First-principles data

When Co5Ge3 (space group Cmmm, #65) is calculated with PBEsol, the computed energy band gap is 0.0 eV.
We ran rVV10 on CsSbTe2 (space group R3m, #160) (+3.6% [0001]/[11-20] shear strain) and found that its computed energy band gap is 0.6 eV.
We ran LDA on Al3S4 (space group Fd-3m, #227) and found that its computed energy band gap is 0.0 eV.
When Sr2Cu3O5 (space group Cmmm, #65) is calculated with HSE06, the computed energy band gap is 0.0 eV.
When CaTiSeO6 (space group P-31c, #163) is calculated with HSE06, the computed energy band gap is 3.9 eV.
In experiments on unstrained SrAl2O4 (P21), the band gap is 6.5 eV. When SrAl2O4 (space group P21) (-0.5% biaxial strain in the (100) plane) is calculated with TASK, the computed energy band gap is 6.9 eV.
We ran r2SCAN on CaRuPtSi2 (space group I-4m2, #119) and found that its computed energy band gap is 0.0 eV.
We ran HISS on C18H12N6NiS4 (space group P-1, #2) (at 2 GPa) and found that its computed energy band gap is 2.3 eV.